[PBE+U] Y4Fe2TiO10 (I4/mmm, no. 139): largest single-site spin moment (m_max) = 4.080 μ_B
[r²SCAN] Mg5Mn2Se3Te4 (R3m, no. 160): largest single-site spin moment (m_max) = 4.430 μ_B
[PBEsol+SOC] SrBiFeTiO6 (R3, no. 146) (remark: not the ground state): largest single-site spin moment (m_max) = 3.936 μ_B, magnitude of the largest atomic orbital magnetic moment = 0.019 μ_B
[DSH] C4H12Br4FeP (F-43m, no. 216), biaxial ε_∥ = -1%, (001) plane: largest single-site spin moment (m_max) = 4.355 μ_B
[r2SCAN0] Ba2CuSi2O7 (P-421m, no. 113): largest single-site spin moment (m_max) = 0.822 μ_B
[HSE] BaAl2Mn2O8 (P-3, no. 147): largest single-site spin moment (m_max) = 2.736 μ_B
[HISS] CuV2O6 (P-1), -1% uniaxial strain along [001]: largest single-site spin moment (m_max) = 0.799 μ_B [observed: unstrained CuV2O6 (triclinic, P-1): ordered moment 0.7 μB (for Cu, 0 K, powder neutron diffraction with NMR extrapolation)]
[HSE12s] Cs2CuNiCl6 (P-3m1, no. 164), in the Rb2CuNiCl6 lattice: largest single-site spin moment (m_max) = 1.723 μ_B
[GGA-PBEsol] chromium selenide bromide (C2/m, no. 12), ↑↑ spin arrangement: largest single-site spin moment (m_max) = 3.276 μ_B
[optPBE-vdW] Ca2CrSbO6 (C2/m), spins parallel: largest single-site spin moment (m_max) = 2.738 μ_B [observed: Ca2CrSbO6 (P21/c): ordered moment 2.6 μB (for Cr, low-temperature neutron powder diffraction)]
[r²SCAN] Ag4Fe2Sn2Se7S (Pm), at 4 GPa: largest single-site spin moment (m_max) = 3.318 μ_B
[HSE] V2CrS4Se2 (P3m1, no. 156), biaxial ε_∥ = +2.25%, (0001) plane (remark: doubtful: the cells may be in different spin or electronic states, so their differences needn't come from the stated change): largest single-site spin moment (m_max) = 1.217 μ_B
[r²SCAN] BaFeRhO6 (P312), at 1.5 GPa: largest single-site spin moment (m_max) = 2.190 μ_B
[HSE] YCr2AlO6 (R3, no. 146), R3 ordering, 50% unlike pairs (remark: not the ground state): largest single-site spin moment (m_max) = 2.630 μ_B, total energy with respect to the R3 configuration with 100% unlike-atom pairs = -11.39 meV atom⁻¹
[GGA-PBEsol] LuVNO (P4/mmm, no. 123), biaxial ε_∥ = +1.5%, (001) plane: largest single-site spin moment (m_max) = 2.032 μ_B, strain energy = 6.928 meV atom⁻¹, ⟨σ_∥⟩ (tension positive) = 6.603 GPa
[MN12-SX] Na2LiFeH6 (Fm-3m, no. 225): largest single-site spin moment (m_max) = 1.178 μ_B